Computed values

HSE06 run on Cu5Mo (R-3c, no. 167), neutral copper vacancy (VCu) (next to 10 Cu and 2 Mo), 36-atom supercell, Cu-rich conditions (remark: doubtful: it includes the strain energy of another functional's geometry) finished: defect formation energy = 1.00 eV
HSE06 run on HfTi2Ni2Si3 (Pm), Mn substituting for Ni (5-fold site), 1 in 8 finished: density of states within about 0.4 eV of the Fermi level = 0.493 states/eV per atom
HSE06 run on Mg2LaAu4Zn (R-3m), (11-20) surface, 11.3 Å film finished: theoretical band gap = 0.00 eV
r2SCAN run on (10-10) MgSc2YZn4 surface (R-3m, no. 166), film thickness 4.1 Å finished: surface energy = 1.32 J/m2
PBEsol+DMFT run on Al2CoHf2Ir2Ni (P-4m2, no. 115), gallium on the aluminum site (GaAl), 25% Ga doping finished: largest lasting moment of a d shell in the paramagnet = 0.742 μB, largest instantaneous moment of a d shell = 1.552 μB
PBEsol run on (100) AlAu3Pd4 surface (I4/mmm, no. 139), film thickness 8.2 Å finished: work function = 5.12 eV
optB88-vdW run on Al3Ge2RuZr3 (P31m, no. 157), gallium on the germanium site (GaGe), substituted fraction x = 1/6 finished: density of states within about 0.4 eV of the Fermi level = 0.528 states/eV per atom
r2SCAN run on ZrPo (P63/mmc) (remark: doubtful) finished: mean Fermi velocity = 3.609 10⁵ m/s
PBEsol run on (010) CHfN2Nb3 surface (Imm2, no. 44), film thickness 11.1 Å finished: density of states within about 0.2 eV of the Fermi level = 0.479 states/eV per atom
r²SCAN+D3(BJ)-ATM run on cubic zirconium nitride, lutetium on the zirconium site (LuZr), substituted fraction x = 1/27 finished: density of states within about 0.4 eV of the Fermi level = 0.298 states/eV per atom
PBEsol run on Ag3S4Zr (P-43m, no. 215), neutral silver antisite on the zirconium site (AgZr), supercell of 32 atoms (remark: doubtful: the average over energy may be far from the value at the Fermi level itself, and can even change the other way) finished: density of states within about 0.4 eV of the Fermi level = 0.668 states/eV per atom
HSE06 run on fergusonite LaNbO4 (C2/c), K substituting for La, 1 in 4 finished: theoretical widest gap near the Fermi level = 2.476 eV, theoretical gap between filled and empty levels = 0.000 eV, net spin moment of the cell = 2 μB, largest spin moment on one atom = 0.518 μB; vs experiment: undoped LaNbO4 (monoclinic fergusonite, C2/c): band gap = 4.35 eV (powder, UV-vis diffuse reflectance)
r2SCAN run on ZrTiNbN3 (I4mm), neutral Nb-on-Zr antisite, 30-atom cell finished: mean outward shift of the defect site's first shell of neighbours = -0.004 Å, largest shift of a host atom = 0.068 Å
r2SCAN run on O6TaTiV2 (R3, no. 146), neutral interstitial lithium (Li_{i}), supercell of 40 atoms finished: largest shift of a host atom = 0.229 Å
HSE06 run on AuPSr (I-4m2, no. 119), neutral phosphorus antisite on the gold site (PAu), supercell of 30 atoms finished: density of states within about 0.4 eV of the Fermi level = 0.147 states/eV per atom
r2SCAN run on Li2PdSb (F-43m, no. 216), neutral lithium vacancy (VLi) (next to 4 Li and 4 Sb), supercell of 32 atoms finished: mean outward shift of the defect site's first shell of neighbours = -0.136 Å, largest shift of a host atom = 0.215 Å
MACE-MPA-0 (machine-learned potential) run on La3IrPt (C2/m) finished: shear modulus (Hill average) = 16.92 GPa, Young's modulus (Hill average) = 45.94 GPa, Poisson's ratio (Hill average) = 0.358, longitudinal speed of sound in a polycrystal = 2.995 km/s, transverse speed of sound in a polycrystal = 1.409 km/s, elastic Debye temperature = 149.8 K
r2SCAN run on Al3SiSr (I4mm, no. 107), neutral strontium vacancy (VSr), 45-atom simulation cell, with respect to the elemental phases finished: defect formation energy = 2.26 eV
TM run on Al5NiTi (R3m, no. 160), hafnium on the titanium site (HfTi), substituted fraction x = 1/4 (remark: doubtful: it includes the strain energy of another functional's geometry) finished: substitution energy = 0.34 eV
MACE-MPA-0 (machine-learned potential) run on (001) LiO3Ru surface (Pnma, no. 62), film thickness 7.5 Å finished: surface energy = 0.88 J/m2
r²SCAN+rVV10 run on ZrNiAuAl (P-3m1) finished: density of states within about 0.2 eV of the Fermi level = 0.457 states/eV per atom
MS0 run on (001) AsCaLi surface (Pnma, no. 62), film thickness 11.8 Å (remark: doubtful: it includes the strain energy of another functional's geometry) finished: surface energy = 0.86 J/m2
CAM-B3LYP run on Ge3Si2Sn (P-4m2, no. 115) finished: theoretical widest gap near the Fermi level = 3.141 eV, theoretical gap between filled and empty levels = 3.141 eV
PET-OMat-S (machine-learned potential) run on CoCu3Pd2Sn2 (Pmmm, no. 47) finished: energy of mixing from Co3Cu3Sn2 and Pd3Cu3Sn2 in the Pmmm structure = 29.02 meV/atom
HSE06 run on Mo5RuPtAl (Pmm2) finished: density of states within about 0.4 eV of the Fermi level = 0.460 states/eV per atom
PBEsol run on Y3VPd12 (P4/mmm), neutral Pd vacancy (site 1 of 5), 32-atom cell finished: density of states within about 0.4 eV of the Fermi level = 0.514 states/eV per atom
r2SCAN run on (11-20) AgAl2AuO4 surface (P-6m2, no. 187), film thickness 7.2 Å finished: ionization energy = 4.46 eV
SevenNet-l3i5 (machine-learned potential) run on calcium hydride fluoride (CaHF) (F-43m, no. 216) finished: volume = 13.6 Å³/atom
HSE06 run on ScAg2In4 (P4/mmm), Ga substituting for In, 1 in 16 finished: density of states within about 0.4 eV of the Fermi level = 0.306 states/eV per atom
PBEsol+DMFT run on B2CrO6Zn (R-3, no. 148), neutral chromium vacancy (VCr), supercell of 40 atoms finished: largest lasting moment of a d shell in the paramagnet = 2.606 μB, largest instantaneous moment of a d shell = 2.900 μB
r²SCAN+rVV10 run on AuCo2S4 (I41/amd, no. 141), manganese on the gold site (MnAu), substituted fraction x = 1/4 finished: substitution energy = -2.08 eV
PBEsol run on FeTi3 (Pm-3n, no. 223) finished: energy of formation = -0.07 eV/atom